AlGa5N6 (P31m), +1.5% (0001) biaxial strain, out-of-plane dimension fixed by HSE06@PBE → computed direct band gap 3.083 eV
ordered InSe0.875S0.125 (Cm) by HSE06 → computed direct band gap 1.065 eV
cesium tin(IV) bromide (Fm-3m), at the lattice parameters of Cs2SnI6 by HSE06@PBE → computed direct band gap 2.801 eV
Sn2PbBaO6 (I-42m), +3% (001) biaxial strain, out-of-plane dimension fixed by PBE → computed direct band gap 0.861 eV
wurtzite magnesia (P63mc), +3.6% [1-100]/[0001] shear strain by LDA → computed direct band gap 3.277 eV; vs experiment: unstrained MgO (rock salt, Fm-3m): band gap 7.83 eV
ordered Ga0.25Al0.75N (Pm) by HSE06@PBE → computed direct band gap 4.901 eV; vs experiment: Ga0.25Al0.75N (alloy, P63mc): band gap 5.2 eV (film, doped, 295 K, photoluminescence)
InAl2Sb3 (P1), +1.5% uniaxial strain along [001] by r²SCAN0 → computed direct band gap 2.367 eV
sodium octafluoroprotactinate(V) (I4/mmm) by r²SCANh → computed direct band gap 6.107 eV
ordered Ge0.5Si0.5O2 (Cmmm), under uniaxial strain of +3% in the [100] direction by PBE0 → computed direct band gap 5.518 eV
Zn4S3Se (P3m1), at 3 GPa by HSE06@PBE → computed direct band gap 2.902 eV
ZrSiP2I2 (Pm), under an applied pressure of 0.5 GPa by r2SCAN → computed direct band gap 0.923 eV
InYN2 (R-3m), under an applied pressure of 4.5 GPa by GW (G₀W₀@PBE) → computed direct band gap 2.826 eV
ordered Ga0.2Al0.8As (Imm2), +1% [001] uniaxial strain, lateral dimensions fixed by PBE → computed direct band gap 1.278 eV
ordered In0.75Ga0.25P (Cm), under uniaxial strain of +1% in the [001] direction by r2SCAN → computed direct band gap 0.961 eV; vs experiment: In0.75Ga0.25P (P63mc): band gap 1.6 eV (nanostructure, 10 K, photoluminescence assigned to band-to-band emission)
AlZnScO4 (R3m), +2% biaxial strain parallel to (0001) by r2SCAN → computed direct band gap 3.838 eV
ordered In0.5Ga0.5Se, 2D slab, +2% equibiaxial in-plane strain by HSE06 → computed direct band gap 2.242 eV